{"compound": "CaNiSn", "space_group": "P4/nmm", "system": "-1% uniaxial strain along [001]", "method": "r²SCAN", "unit cell dimension a [Å]": 4.460, "lattice parameter c [Å]": 6.736, "mass density [g/cm³]": 5.391, "mean nearest-neighbor separation [Å]": 2.740, "distance from calcium to the closest atom in its first coordination shell [Å]": 3.060, "longest Ca–X distance (X = first-shell neighbor) [Å]": 3.391}
{"compound": "orthorhombic In2Te", "space_group": "Cmcm", "system": "at 2 GPa", "method": "r²SCAN", "unit cell dimension a [Å]": 4.311, "unit-cell edge length b [Å]": 12.96, "lattice parameter c [Å]": 6.238, "mass density [g/cm³]": 6.809, "mean nearest-neighbor separation [Å]": 3.043, "distance from indium to the closest atom in its first coordination shell [Å]": 3.037, "experiment": "In2Te (phase not stated) at ambient pressure: density = 6.47 g/cm³"}
{"compound": "monoclinic Rb2Mn2Nb4O13", "space_group": "C2/m", "method": "PBE+U", "unit cell dimension a [Å]": 17.10, "unit-cell edge length b [Å]": 3.954, "lattice parameter c [Å]": 9.716, "conventional unit-cell parameter β [°]": 100.8}
{"compound": "Mg4Zn3CdTe8", "space_group": "C2", "method": "HSE06", "unit cell dimension a [Å]": 8.997, "unit-cell edge length b [Å]": 12.68, "lattice parameter c [Å]": 8.997, "mass density [g/cm³]": 4.617, "mean nearest-neighbor separation [Å]": 2.708, "conventional unit-cell parameter β [°]": 90.00}
{"compound": "rhombohedral KRhF6", "space_group": "R-3", "method": "r²SCAN", "remark": "doubtful", "unit cell dimension a [Å]": 7.370, "lattice parameter c [Å]": 7.200, "experiment": "a = 7.406, c = 7.271 Å (single crystal, 158 K, single-crystal XRD)"}
{"compound": "orthorhombic WTiMo2Te8", "space_group": "Imm2", "system": "-2.4% uniaxial strain along [010]", "method": "r2SCAN+rVV10", "unit cell dimension a [Å]": 3.590, "unit-cell edge length b [Å]": 27.39, "lattice parameter c [Å]": 6.260, "mass density [g/cm³]": 7.793, "mean nearest-neighbor separation [Å]": 2.729, "distance from molybdenum to the closest atom in its first coordination shell [Å]": 2.728}
{"compound": "pyrochlore Y2V2O7", "system": "+1.5% biaxial strain in the (111) plane", "method": "r²SCAN", "unit cell dimension a [Å]": 10.07, "mass density [g/cm³]": 5.103, "mean nearest-neighbor separation [Å]": 2.004, "distance from yttrium to the closest atom in its first coordination shell [Å]": 2.179, "longest Y–X distance (X = first-shell neighbor) [Å]": 2.181, "strain perpendicular to the (111) plane [%]": -1.072, "experiment": "unstrained Y2V2O7 (Fd-3m): a = 10.014 Å (X-ray diffraction)"}
{"compound": "monoclinic AuCuO", "space_group": "P21/m", "method": "HSE06", "unit cell dimension a [Å]": 4.573, "unit-cell edge length b [Å]": 6.417, "lattice parameter c [Å]": 6.298, "mass density [g/cm³]": 9.950, "mean nearest-neighbor separation [Å]": 1.928, "conventional unit-cell parameter β [°]": 92.70}
{"compound": "LaCoH5", "space_group": "Immm", "system": "at 4 GPa", "method": "r²SCAN", "unit cell dimension a [Å]": 3.760, "unit-cell edge length b [Å]": 4.769, "lattice parameter c [Å]": 6.593, "mass density [g/cm³]": 5.699, "mean nearest-neighbor separation [Å]": 1.706, "distance from hydrogen to the closest atom in its first coordination shell [Å]": 1.536}
{"compound": "Cs3RbSn4Bi4", "space_group": "Cm", "system": "-4.5% uniaxial strain along [001]", "method": "r²SCAN", "unit cell dimension a [Å]": 29.54, "unit-cell edge length b [Å]": 4.707, "lattice parameter c [Å]": 7.603, "mass density [g/cm³]": 5.832, "mean nearest-neighbor separation [Å]": 3.259, "distance from rubidium to the closest atom in its first coordination shell [Å]": 3.803}
{"compound": "rhombohedral ordered Hg0.4Mg0.6S0.8Se0.2", "space_group": "R3m", "method": "r²SCAN", "unit cell dimension a [Å]": 4.122, "lattice parameter c [Å]": 50.31, "mass density [g/cm³]": 4.584, "mean nearest-neighbor separation [Å]": 2.487, "distance from magnesium to the closest atom in its first coordination shell [Å]": 2.441, "longest Mg–X distance (X = first-shell neighbor) [Å]": 2.537}
{"compound": "hexagonal ordered Ga0.5Al0.5Se", "space_group": "P-6m2", "system": "-1% biaxial strain in the (0001) plane", "method": "HSE06+D3", "unit cell dimension a [Å]": 3.712, "lattice parameter c [Å]": 16.67, "mass density [g/cm³]": 4.252, "mean nearest-neighbor separation [Å]": 2.439, "distance from aluminum to the closest atom in its first coordination shell [Å]": 2.434, "longest Al–X distance (X = first-shell neighbor) [Å]": 2.572}
{"compound": "TaCr7", "space_group": "I4/mmm", "system": "at 6 GPa", "method": "r²SCAN", "unit cell dimension a [Å]": 4.062, "lattice parameter c [Å]": 11.56, "mass density [g/cm³]": 9.485, "mean nearest-neighbor separation [Å]": 2.474, "mean distance d_avg of the 8 nearest atoms from the Ta site [Å]": 2.530}
{"compound": "HfZrI4Cl2", "space_group": "C2", "system": "-2% biaxial strain in the (001) plane", "method": "r2SCAN+D3(BJ)", "unit cell dimension a [Å]": 7.139, "unit-cell edge length b [Å]": 12.15, "lattice parameter c [Å]": 6.305, "mass density [g/cm³]": 5.152, "mean nearest-neighbor separation [Å]": 2.703, "distance from hafnium to the closest atom in its first coordination shell [Å]": 2.516}
{"compound": "monoclinic Mg2Cd3ZnS6", "space_group": "P2/m", "system": "-2% uniaxial strain along [001]", "method": "r²SCAN", "unit cell dimension a [Å]": 6.580, "unit-cell edge length b [Å]": 3.799, "lattice parameter c [Å]": 9.110, "mass density [g/cm³]": 4.694, "mean nearest-neighbor separation [Å]": 2.559, "distance from cadmium to the closest atom in its first coordination shell [Å]": 2.594}
{"compound": "monoclinic TlNbOBr4", "space_group": "C2", "method": "r2SCAN+rVV10", "unit cell dimension a [Å]": 13.07, "unit-cell edge length b [Å]": 3.970, "lattice parameter c [Å]": 7.665, "mass density [g/cm³]": 5.546, "mean nearest-neighbor separation [Å]": 2.440, "conventional unit-cell parameter β [°]": 107.6, "experiment": "a = 13.049, b = 4.027, c = 7.706 Å (crystal structure determination, on the paper's own axes)"}
{"compound": "orthorhombic Eu2BiSb2", "space_group": "Immm", "method": "PBEsol", "unit cell dimension a [Å]": 4.404, "unit-cell edge length b [Å]": 7.678, "lattice parameter c [Å]": 8.780, "mass density [g/cm³]": 8.462, "mean nearest-neighbor separation [Å]": 3.183, "distance from europium to the closest atom in its first coordination shell [Å]": 3.293}
{"compound": "monoclinic Ir5Pd", "space_group": "Pm", "system": "at 4 GPa", "method": "PBEsol", "remark": "doubtful: a label or description may not fit the structure that was computed", "unit cell dimension a [Å]": 2.713, "unit-cell edge length b [Å]": 4.414, "lattice parameter c [Å]": 7.161}
{"compound": "trigonal Ga3B3As4Bi2", "space_group": "P3m1", "system": "+1.5% uniaxial strain along [11-20]", "method": "r²SCAN", "unit cell dimension a [Å]": 3.871, "lattice parameter c [Å]": 19.04, "mass density [g/cm³]": 6.386, "mean nearest-neighbor separation [Å]": 2.272, "distance from gallium to the closest atom in its first coordination shell [Å]": 2.404, "strain averaged over the two transverse directions [%]": -0.312}
{"compound": "tetragonal ordered Cd0.5Mg0.5S0.5Te0.5", "space_group": "I-4m2", "system": "at 2 GPa", "method": "r²SCAN", "unit cell dimension a [Å]": 5.672, "lattice parameter c [Å]": 11.27, "mass density [g/cm³]": 5.428, "mean nearest-neighbor separation [Å]": 2.645, "distance from cadmium to the closest atom in its first coordination shell [Å]": 2.620, "longest Cd–X distance (X = first-shell neighbor) [Å]": 3.016}
{"compound": "orthorhombic AgAu2Pb", "space_group": "Cmc21", "system": "-1.5% biaxial strain in the (100) plane", "method": "PBEsol", "unit cell dimension a [Å]": 3.441, "unit-cell edge length b [Å]": 10.74, "lattice parameter c [Å]": 8.718, "mass density [g/cm³]": 14.62, "mean nearest-neighbor separation [Å]": 2.818, "distance from silver to the closest atom in its first coordination shell [Å]": 2.792}
{"compound": "monoclinic Ba4RhP", "space_group": "C2/m", "method": "r²SCAN", "unit cell dimension a [Å]": 16.07, "unit-cell edge length b [Å]": 4.583, "lattice parameter c [Å]": 7.971, "mass density [g/cm³]": 3.913, "mean nearest-neighbor separation [Å]": 3.080, "conventional unit-cell parameter β [°]": 98.95}
{"compound": "tetragonal WPd6Ga", "space_group": "P4/mmm", "method": "r²SCAN", "unit cell dimension a [Å]": 3.888, "lattice parameter c [Å]": 7.842, "mass density [g/cm³]": 12.49, "mean nearest-neighbor separation [Å]": 2.735, "distance from palladium to the closest atom in its first coordination shell [Å]": 2.730, "longest Pd–X distance (X = first-shell neighbor) [Å]": 2.793}
{"compound": "W3VCrN5", "space_group": "R3m", "system": "at 4.5 GPa", "method": "PBEsol", "remark": "not the ground state", "unit cell dimension a [Å]": 2.828, "lattice parameter c [Å]": 40.27, "mass density [g/cm³]": 12.94, "mean nearest-neighbor separation [Å]": 2.086, "distance from vanadium to the closest atom in its first coordination shell [Å]": 2.040, "longest V–X distance (X = first-shell neighbor) [Å]": 2.057}
{"compound": "rhombohedral In2Al5P5As2", "space_group": "R3m", "method": "r²SCAN", "unit cell dimension a [Å]": 3.995, "lattice parameter c [Å]": 68.65, "mass density [g/cm³]": 3.514, "mean nearest-neighbor separation [Å]": 2.420}
{"compound": "orthorhombic AgCu2GaS4", "space_group": "Pmn21", "system": "-2% uniaxial strain along [001]", "method": "r²SCAN", "unit cell dimension a [Å]": 7.658, "unit-cell edge length b [Å]": 6.455, "lattice parameter c [Å]": 6.192, "mass density [g/cm³]": 4.697, "mean nearest-neighbor separation [Å]": 2.284, "distance from gallium to the closest atom in its first coordination shell [Å]": 2.278}
{"compound": "rhombohedral Cr3MnSe8", "space_group": "R-3m", "system": "-3% biaxial strain in the (0001) plane", "method": "rev-vdW-DF2", "unit cell dimension a [Å]": 6.715, "lattice parameter c [Å]": 18.44, "mass density [g/cm³]": 5.830, "mean nearest-neighbor separation [Å]": 2.457, "distance from selenium to the closest atom in its first coordination shell [Å]": 2.453, "longest Se–X distance (X = first-shell neighbor) [Å]": 2.467}
{"compound": "hexagonal LuScH2Br4", "space_group": "P-6m2", "method": "HSE06+D3", "unit cell dimension a [Å]": 3.663, "lattice parameter c [Å]": 14.30, "mass density [g/cm³]": 5.412, "mean nearest-neighbor separation [Å]": 2.466}
{"compound": "rhombohedral Pt2NiSi3", "space_group": "R3m", "system": "-2% biaxial strain in the (11-20) plane", "method": "r²SCAN", "unit cell dimension a [Å]": 3.749, "lattice parameter c [Å]": 21.90, "mass density [g/cm³]": 9.733, "mean nearest-neighbor separation [Å]": 2.366, "distance from platinum to the closest atom in its first coordination shell [Å]": 2.334, "longest Pt–X distance (X = first-shell neighbor) [Å]": 2.686}
{"compound": "cubic TiMo3", "space_group": "Fm-3m", "system": "+1% biaxial strain in the (111) plane", "method": "r²SCAN", "unit cell dimension a [Å]": 6.314, "mass density [g/cm³]": 8.861, "mean nearest-neighbor separation [Å]": 2.693, "distance from titanium to the closest atom in its first coordination shell [Å]": 2.695, "longest Ti–X distance (X = first-shell neighbor) [Å]": 2.747, "strain perpendicular to the (111) plane [%]": -1.193}
{"compound": "tetragonal AgCu2F4", "space_group": "P-42m", "system": "at 1 GPa", "method": "r²SCAN", "unit cell dimension a [Å]": 4.308, "lattice parameter c [Å]": 6.177, "mass density [g/cm³]": 4.505, "mean nearest-neighbor separation [Å]": 2.014, "mean distance d_avg of the 3 nearest atoms from the F site [Å]": 2.078}
{"compound": "trigonal Hf4SnSe8Te2", "space_group": "P3m1", "method": "r2SCAN+rVV10", "unit cell dimension a [Å]": 3.806, "lattice parameter c [Å]": 31.76, "mass density [g/cm³]": 7.166, "mean nearest-neighbor separation [Å]": 2.704}